Computed values

Si₄GeC₃ (space group P-43m) was studied in DFT (PBE), where its mean atomic volume equals 12.9 A^3/atom.
t-ZrO₂ was studied in PET-OMat-S (machine-learned potential), where its mean atomic volume equals 11.6 A^3/atom. Experiment gives it a volume of 11.13 Å³/atom (diffraction).